According to PET-OMAD-S (machine-learned potential), Ca2Pb (Fm-3m) has a B0 of 27 GPa.

Experimentally, unstrained NbGa3 (I4/mmm) has a volume of 15.65 Å³/atom (293 K, diffraction). According to r²SCAN, TiAl3-type NbGa₃ (+1.5% (001) biaxial strain) has an average volume per atom of 16.0 Å3/atom.

At the GGA-PBEsol level, Ga2PSb (R-3m) shows a ρλ figure of merit for basal-plane transport of 8.479 10⁻¹⁶ Ω m² and a ρλ along the c-axis of 9.572 10⁻¹⁶ Ω m².

Experiment gives unstrained B (phase not stated) a band gap of 1.55 eV (298 K). At the HSE06@PBE level, alpha-B (R-3m) (-1.6% biaxial strain in the (10-10) plane) shows a calculated band gap Eg of 1.84 eV.